Computed values

TlNbO4 (P2/c); DFT-r2SCAN; formation energy: -2.1 eV/atom
Zr4PtGa (I422); DFT (LDA) (remark: doubtful: it includes the strain energy of another functional's geometry); formation energy: -0.6 eV/atom
rhombohedral potassium niobate (R3m); RPA@r²SCAN; formation energy: -2.7 eV/atom [experiment: KNbO3 (orthorhombic perovskite, Amm2): formation enthalpy = -1336 kJ/mol (powder, 298 K, oxide melt solution calorimetry with thermochemical cycle)]
YRh2P2 (P4/nmm); rMS-RPBEl; formation energy: -1.1 eV/atom
CaFeAgSi2 (I-4m2); PET-OMat-S (machine-learned potential) (remark: not the ground state); formation energy: -0.3 eV/atom
Pb4Sn3Se7 (R3m); DFT-PBEsol; formation energy: -0.5 eV/atom
Co3AgSn3 (Cm); DFT-r2SCAN (remark: doubtful: it includes the strain energy of another functional's geometry); formation energy: 0.2 eV/atom
LaLuAg2O6 (R32); BEEF-vdW; formation energy: -1.7 eV/atom